Computed values

Crystal, Symmetry, Method, Result, observed
zircon-type scandium vanadate, I41/amd, PBEsol, density 3.815 g/cm³; mean distance to the nearest neighbour 1.772 Å; lattice constant a 6.770 Å; lattice constant c 6.074 Å; mean distance from the Sc site to its 8 nearest neighbours 2.234 Å, "density 3600 kg/m³, a = 6.779, c = 6.132 Å (powder X-ray diffraction)"
PtAuBi3, P21/m, r2SCAN, density 12.95 g/cm³; mean distance to the nearest neighbour 2.819 Å; lattice constant a 7.808 Å; lattice constant b 4.104 Å; lattice constant c 8.195 Å; β of the conventional cell 95.90 °, -
ScNiGe, P63mc, r2SCAN, density 6.284 g/cm³; mean distance to the nearest neighbour 2.502 Å; lattice constant a 4.095 Å; lattice constant c 6.415 Å; mean distance from the Ge site to its 10 nearest neighbours 2.713 Å, -
HgZn5S5Se, P3m1, r2SCAN, density 5.037 g/cm³; mean distance to the nearest neighbour 2.358 Å; lattice constant a 3.891 Å; lattice constant c 19.28 Å; mean distance from the Hg site to its 4 nearest neighbours 2.521 Å, -
In4Bi3Sb, P-43m, r2SCAN, density 6.647 g/cm³; mean distance to the nearest neighbour 2.885 Å; lattice constant a 6.707 Å; mean distance from Sb to its 4 nearest neighbours 2.864 Å; mean distance from Bi to its 4 nearest neighbours 2.918 Å, -
MoW3O8, Pm-3m, r2SCAN, density 10.72 g/cm³; mean distance to the nearest neighbour 2.136 Å; lattice constant a 4.934 Å; mean distance from Mo to its 8 nearest neighbours 2.140 Å; mean distance from W to its 8 nearest neighbours 2.135 Å, -
TiRuGe, P-62m, r2SCAN, density 8.216 g/cm³; mean distance to the nearest neighbour 2.531 Å; lattice constant a 6.558 Å; lattice constant c 3.607 Å; mean distance from the Ru site to its 4 nearest neighbours 2.471 Å, -
HfNbW2N4, P3m1, r2SCAN, density 13.59 g/cm³; mean distance to the nearest neighbour 2.161 Å; lattice constant a 2.953 Å; lattice constant c 11.25 Å; mean distance from the W site to its 6 nearest neighbours 2.169 Å, -
Ca2InO3Cl, P4/nmm, r2SCAN, density 4.109 g/cm³; mean distance to the nearest neighbour 2.256 Å; lattice constant a 4.064 Å; lattice constant c 13.62 Å; mean distance from the Ca site to its first shell of neighbours 2.403 Å, -
MgBi2O6, C2/m, r2SCAN, density 7.271 g/cm³; mean distance to the nearest neighbour 2.021 Å; lattice constant a 10.49 Å; lattice constant b 3.997 Å; lattice constant c 6.663 Å; β of the conventional cell 118.3 °, -
W5Pt, Cmmm, PBEsol, density 19.75 g/cm³; mean distance to the nearest neighbour 2.705 Å; lattice constant a 4.331 Å; lattice constant b 13.02 Å; lattice constant c 3.323 Å; mean distance from the W site to its first shell of neighbours 2.889 Å, -
LaAlPb, I41md, PBEsol, density 7.597 g/cm³; mean distance to the nearest neighbour 2.909 Å; lattice constant a 4.510 Å; lattice constant c 16.04 Å; mean distance from the Pb site to its 3 nearest neighbours 2.639 Å, -